1. silicon dioxide (SiO2) (Pna21, #33), +2.4% uniaxial strain along [001]: HSE06 calculated minimum direct band gap 7.401 eV; vs experimental value: unstrained SiO2 (P42/mnm): optical gap = 8.75 eV (single crystal, 290 K, optical absorption threshold)